C₆H₁₂S₂ (P1̄)
functional: HSE06+D3
remark: doubtful
orientationally averaged effective hole mass (harmonic average): 5.457 m_e

MnMg₃O₄ (Cmmm)
functional: LDA+U
remark: doubtful
orientationally averaged effective hole mass (harmonic average): 2.432 m_e

Be₂Zn₃S₄Se (I4̄m2)
functional: PBEsol
orientationally averaged effective hole mass (harmonic average): 0.412 m_e

ZnCsP (P6̄m2), uniaxially strained by -1.6% along [11̄00]
functional: r2SCAN+D3(BJ)
orientationally averaged effective hole mass (harmonic average): 0.279 m_e
strain energy per atom: 2.177 meV per atom
axial stress under uniaxial loading (tensile positive): -1.565 GPa

Be₂Ge₂P₃As (C2)
functional: WC
orientationally averaged effective hole mass (harmonic average): 0.243 m_e

C8H8I4 (P21/c)
functional: rVV10
orientationally averaged effective hole mass (harmonic average): 1.248 m_e

C2N4O4S3 (C2/c), at 4.5 GPa
functional: r2SCAN+D3(BJ)
orientationally averaged effective hole mass (harmonic average): 1.904 m_e

Zn₅CdSe₂Te₄ (P3m1)
functional: r2SCAN
orientationally averaged effective hole mass (harmonic average): 0.343 m_e

K3BSb2 (C2/c), on the lattice of K3BAs2
functional: WC
orientationally averaged effective hole mass (harmonic average): 0.595 m_e

CuAu-ordered copper gallium sulfide (P4̄m2)
functional: r2SCAN+SOC
orientationally averaged effective hole mass (harmonic average): 0.477 m_e
measured: CuGaS2 (I-42d): hole mass 0.69 m_e (single crystal, Hall-effect analysis)

chalcopyrite-type zinc silicon phosphide, (001) biaxial strain, ε = -0.8%
functional: r2SCAN
orientationally averaged effective hole mass (harmonic average): 0.320 m_e
strain energy per atom: 1.152 meV per atom
⟨σ∥⟩ (tension positive): -1.233 GPa
measured: unstrained ZnSiP2 (I-42d): hole mass 0.4 m_e (300 K, Hall effect)

Si2CN4 (Aea2), -1% uniaxial strain along [010]
functional: PBEsol
orientationally averaged effective hole mass (harmonic average): 1.832 m_e
strain energy per atom: 1.386 meV per atom
axial stress under uniaxial loading (tensile positive): -3.289 GPa

krypton (Im3̄m)
functional: r2SCAN+D3(BJ)
remark: doubtful
orientationally averaged effective hole mass (harmonic average): 2.151 m_e

LuLiO₂ (I4₁/amd), (110) biaxial strain, ε = +1.5%
functional: TASK
orientationally averaged effective hole mass (harmonic average): 1.077 m_e

corundum-type indium oxide, uniaxially strained by -1.5% along [11̄00]
functional: BLYP
remark: doubtful
orientationally averaged effective hole mass (harmonic average): 1.545 m_e

nickel selenite (Pnma)
functional: HSE06
remark: not the ground state
orientationally averaged effective hole mass (harmonic average): 2.603 m_e
maximum site-projected spin moment: 1.770 Bohr magnetons
measured: ordered moment 2.11 μB (perovskite, for Ni, 2.3 K, neutron powder diffraction)

SnSr₂S₃ (C2/c)
functional: r2SCAN
remark: doubtful
orientationally averaged effective hole mass (harmonic average): 0.562 m_e

sodium zinc arsenate (I4̄)
functional: LDA
remark: doubtful
orientationally averaged effective hole mass (harmonic average): 3.015 m_e

boron triiodide (P6₃/m)
functional: r2SCAN
orientationally averaged effective hole mass (harmonic average): 2.270 m_e

Ga₂BPAs₂ (Imm2), biaxially strained by +3% in the (001) plane, cell otherwise fixed
functional: PBEsol
remark: doubtful: the gap is so narrow that the bands may be inverted
orientationally averaged effective hole mass (harmonic average): 0.143 m_e

GeHfO3 (R3m)
functional: PBEsol
orientationally averaged effective hole mass (harmonic average): 1.360 m_e
Hill shear modulus: 48.75 GPa
Hill-averaged Young's modulus: 130.0 GPa
elastic stiffness constant C11: 253.1 GPa
elastic stiffness constant C12: 143.2 GPa

In2GaAlP4 (R3m), +1.6% biaxial strain in the (0001) plane
functional: PBEsol
orientationally averaged effective hole mass (harmonic average): 0.191 m_e
strain energy per atom: 5.420 meV per atom
⟨σ∥⟩ (tension positive): 2.377 GPa

Al3GaO4 (C2), -1% biaxial strain in the (001) plane
functional: LDA
remark: doubtful
orientationally averaged effective hole mass (harmonic average): 1.100 m_e

C₂F₆Hg₂O₆S₂ (P1̄), under 6 GPa
functional: rVV10
remark: doubtful: the cell isn't fully relaxed
orientationally averaged effective hole mass (harmonic average): 4.700 m_e

Al₅InP₂As₄ (P3m1)
functional: r2SCAN
orientationally averaged effective hole mass (harmonic average): 0.311 m_e

Au₂PbSiSe₄ (I222), lattice parameters set to BaAu₂SiSe₄ values
functional: PBEsol
remark: doubtful: the gap is so narrow that the bands may be inverted
orientationally averaged effective hole mass (harmonic average): 0.308 m_e

Zn₃Cd₃S₂Se₄ (Cm)
functional: PBEsol
orientationally averaged effective hole mass (harmonic average): 0.255 m_e

Zn₃Hg₂Cd₃S₈ (P3m1), uniaxially strained by -0.5% along [0001]
functional: PBEsol
orientationally averaged effective hole mass (harmonic average): 0.270 m_e
strain energy per atom: 0.166 meV per atom
axial stress under uniaxial loading (tensile positive): -0.433 GPa

B4 zinc oxide, under +0.75% shear between [112̄0] and [11̄00]
functional: r2SCAN
orientationally averaged effective hole mass (harmonic average): 0.579 m_e
strain energy per atom: 0.101 meV per atom
shear stress σs: 0.318 GPa
measured: unstrained ZnO (wurtzite, P63mc): hole mass 0.59 m_e

AgBC₄PN₃ (R3m)
functional: r2SCAN+D3(BJ)
remark: doubtful
orientationally averaged effective hole mass (harmonic average): 2.267 m_e

hafnium oxide (P3₁21)
functional: AM05+U
remark: doubtful
orientationally averaged effective hole mass (harmonic average): 2.006 m_e

Ga₂ZnGeO₆ (R3)
functional: HSE06
remark: doubtful
orientationally averaged effective hole mass (harmonic average): 2.433 m_e